Task: estimate the PBE result for CeNaP2Se6 in P21/c, no. 14.
Answer: μ_spin(Ce) 0.99 μB

Q: What does LDA give for cotunnite-type SnCl2 in Pnma?
A: The lattice parameter a is 7.476 Å, the unit-cell parameter b is 4.286 Å and the unit-cell parameter c is 8.936 Å.
In the lab, it shows a = 7.793, b = 4.43, c = 9.207 Å (diffraction, on the paper's own axes).

Task: estimate the PBEsol, harmonic, on the crystal relaxed again in that result for hübnerite (manganese tungstate).
Answer: top Γ-point phonon frequency ν_max with the long-range dipole-dipole (LO-TO) correction 784 cm^-1

Task: estimate the r2SCAN+D4, with HSE06's ε∞ result for wolframite-type manganese molybdate in P2/c, no. 13.
Answer: ε(0) 17.5
When MnMoO4 (C2/m) is measured, the static permittivity is 8.5 (ceramic, microwave frequency).

Q: What does an optimally tuned hybrid with spin-orbit coupling give for rock-salt silver chloride (at the r²SCAN equilibrium geometry)?
A: The calculated bandgap is 3.67 eV.
In experiments on AgCl (Fm-3m), the band gap is 3.33 eV (approximate).

Task: estimate the MS2 result for CoP3 in Im-3.
Answer: bulk modulus B 151 GPa
Measurements on it find a bulk modulus of 152 GPa (skutterudite).

Task: estimate the vdW-DF3-opt2 result for B2 OsTi.
Answer: volume per atom 14.5 A^3/atom
Experimentally, OsTi (Pm-3m) has a volume of 14.47 Å³/atom (diffraction).

Task: estimate the revPBE result for otavite (CdCO3) in R-3c.
Answer: volume per atom 12.4 A^3/atom
Measurements on it find a volume of 11.39 Å³/atom (diffraction).

Q: What does HSE06 give for rock-salt ZrC in Fm-3m?
A: The Debye temperature is 733 K.
In experiments on ZrC (Fm-3m), the Debye temperature is 649 K (calorimetric, per gram-atom basis, average or preferred value, low-temperature heat capacity).

Task: estimate the optB86b-vdW result for α-MgH2 in P42/mnm.
Answer: volume per atom 10.2 A^3/atom
Experimentally, MgH2 (P42/mnm) has a volume of 10.27 Å³/atom (diffraction).

Task: estimate the revPBE+D3 result for 211 MAX phase vanadium aluminum carbide.
Answer: speed of sound for longitudinal waves 8.77 km/s, transverse speed of sound 5.40 km/s and Debye temperature 787 K
When it is measured, the longitudinal speed of sound is 7.989 km/s (polycrystal, ultrasonic speeds of sound), the transverse speed of sound is 4913 m/s (211 MAX phase) and the Debye temperature is 696 K (polycrystal, from elastic constants, ultrasonic speeds of sound).

Task: estimate the LDA result for cubic Laves phase Ir2La.
Answer: heat of formation -0.70 eV per atom

Q: What does r2SCANh give for CrLiGe2O6 pyroxene?
A: The calculated bandgap is 4.12 eV.

Task: estimate the PBEsol result for geikielite (magnesium titanate) in R-3, no. 148.
Answer: isotropic shear modulus 88.7 GPa, polycrystalline elastic modulus E 227 GPa, isotropic Poisson's ratio 0.280, C11 329 GPa, C12 143 GPa and C13 90.5 GPa

Task: estimate the rev-vdW-DF2 result for lutetium nickel borocarbide (LuNi2B2C) in I4/mmm, no. 139.
Answer: isotropic shear modulus 75.7 GPa, polycrystalline elastic modulus E 201 GPa, isotropic Poisson's ratio 0.329, C11 282 GPa, C12 167 GPa and C13 137 GPa
Measurements on it find a C11 of 293.9 GPa (77 K, ultrasonic phase method) and a C12 of 163.4 GPa (77 K, ultrasonic phase method).

Task: estimate the G0W0 and the Bethe-Salpeter equation, for the lowest exciton, which may be dark or indirect result for lithium oxide (Li2O) in Fm-3m, no. 225 (at the r²SCAN equilibrium geometry) (remark: estimated for the indirect exciton, with the direct one at 7.71 eV).
Answer: calculated Eg^opt 7.19 eV
When Li2O (Fm-3m) is measured, the optical gap is 6.6 eV (optical absorption).

Q: What does PBEsol give for sodium indate (NaInO2) in R-3m, no. 166?
A: The volume per atom is 12.4 A^3/atom.

Q: What does BLYP give for A-type praseodymium(III) oxide?
A: The lattice parameter a is 3.940 Å and the unit-cell parameter c is 6.277 Å.
In the lab, it shows a = 3.851, c = 5.996 Å (hexagonal La2O3 type).

Q: What does PBE give for Nb5Ga3 in I4/mcm?
A: The volume per atom is 17.0 A^3/atom.
In experiments on it, the volume is 16.78 Å³/atom (diffraction).

Task: estimate the r2SCAN0 result for rock-salt ytterbium monoselenide.
Answer: volume per atom 26.2 A^3/atom
When it is measured, the volume is 22.67 Å³/atom (diffraction).

Task: estimate the optB86b-vdW, Reuss's bound, as under hydrostatic pressure result for rhombohedral bismuth ferrite in R3c, no. 161.
Answer: bulk modulus B 109 GPa
When it is measured, the bulk modulus is 100 GPa (powder, synchrotron XRD in a diamond anvil cell at room temperature).

Task: estimate the vdW-DF2 result for GdCd4O(BO3)3 in Cm.
Answer: lattice parameter a 8.137 Å, unit-cell parameter b 16.199 Å, unit-cell parameter c 3.613 Å and angle β between lattice vectors a and c 100.17 degrees

Q: What does revPBE give for B11 ZrAg in P4/nmm?
A: The volume per atom is 20.7 A^3/atom.
Measurements on it find a volume of 19.85 Å³/atom (diffraction).

Q: What does r2SCAN+rVV10 give for CuAl2-type NiZr2?
A: The heat of formation is -0.30 eV per atom.
Experiment gives NiZr2 (I4/mcm) a formation enthalpy of -93.61 kJ/mol (298 K, direct synthesis calorimetry).

Q: What does vdW-DF3-opt2 give for CsCl-type cesium iodide in Pm-3m, no. 221?
A: The volume per atom is 45.9 A^3/atom.
Experimentally, it has a volume of 47.62 Å³/atom (diffraction).

Task: estimate the r2SCAN+rVV10 result for zirconium tin carbide MAX phase.
Answer: lattice parameter a 3.365 Å and unit-cell parameter c 14.625 Å
In the lab, Zr2SnC (P63/mmc) shows a = 3.35, c = 14.57 Å (MAX phase).

Task: estimate the MS2 result for A15 Nb3Al in Pm-3n.
Answer: magnetization M 0.00 Bohr magnetons per atom

Q: What does AM05 give for In2Ba2Se5 in Pbca, no. 61?
A: The lattice parameter a is 12.320 Å, the unit-cell parameter b is 13.653 Å and the unit-cell parameter c is 13.226 Å.
When it is measured, a = 12.225, b = 13.657, c = 13.182 Å (diffraction, on the paper's own axes).

Q: What does HISS give for cubic vacancy-ordered double perovskite rubidium hexaiodotellurate (cell and ions relaxed in r2SCAN+rVV10)?
A: The calculated direct band gap is 2.22 eV.

Q: What does rev-vdW-DF2 give for body-centered cubic vanadium?
A: The lattice parameter a is 2.974 Å.
Experiment gives it a = 3.02 Å (cubic).

Q: What does r2SCAN+rVV10 give for delta′-LiAl3 in Pm-3m?
A: The C33 is 148 GPa, the C44 is 46.1 GPa and the C66 is 46.1 GPa.

Task: estimate the LDA result for Th3P4-type zirconium(IV) nitride.
Answer: heat of formation -1.91 eV per atom